Calculated properties

compound & symmetry & system & theory & remark & result & measured \\
\hline
rhombohedral CdO6TeZn2 & No. 146 & - & r2SCAN+D4 & - & formation energy per atom -1.44 eV/atom & - \\
trigonal C2P2Ti3V & No. 156 & - & DFT (PBEsol) & - & electron-phonon resistivity at 300 K 53.7 micro-ohm cm & - \\
rhombohedral Cl6HgSn & No. 148 & - & DFT (PBEsol) & - & formation energy per atom -0.82 eV/atom & - \\
tetragonal CoGa4Ge4Ni3 & No. 121 & - & HSE06 hybrid DFT & - & formation energy per atom -0.20 eV/atom & - \\
Ca5TeSe4 & Immm & - & PBEsol+D3(BJ) & doubtful & average electron effective mass 0.40 m_0 & - \\
rhombohedral Bi3InS6 & No. 160 & - & r2SCAN+D3(BJ) & - & hole effective mass (harmonic mean over directions) 1.008 m_0 & - \\
rhombohedral CsO2Sc & No. 166 & - & DFT (PBEsol) & - & softest optical mode frequency at q = 0 (negative if unstable) 68.53 cm⁻¹; average high-frequency dielectric constant 4.620; direction-averaged lattice contribution to the thermal conductivity at 300 K 5.511 W/(m·K); 300 K lattice thermal conductivity (LTC) transverse to the c axis 6.232 W/(m·K); c-axis phonon thermal conductivity κ_ph at T = 300 K 4.068 W/(m·K); average κ_L at 300 K (isotopically pure) 5.511 W/(m·K) & - \\
ZrSe2 & R-3m & +1.5% biaxial strain in the (0001) plane, other dimensions held & DFT-LDA & - & elastic strain energy 4.640 meV per atom; direction-averaged in-plane stress σ_ip (positive for tension) 2.019 GPa & - \\
cubic Pd3Si & No. 221 & - & PBEsol+DMFT & - & calculated E_gap 0.00 eV & - \\
Na & P63/mmc & - & DFT-LDA & - & mean atomic volume 33.3 Å³/atom & volume 37.81 Å³/atom (5 K, diffraction) \\
orthorhombic Al4Cu2Rh & No. 65 & - & DFT-LDA & - & mean atomic volume 13.9 Å³/atom & - \\
cubic CoRuW6 & No. 200 & - & DFT (PBEsol) & - & Poisson's ratio (Voigt–Reuss–Hill average) 0.310; aggregate compressional wave velocity V_P 5.320 km s⁻¹; polycrystalline transverse sound velocity 2.794 km s⁻¹; Debye temperature from elastic constants 378.5 K & - \\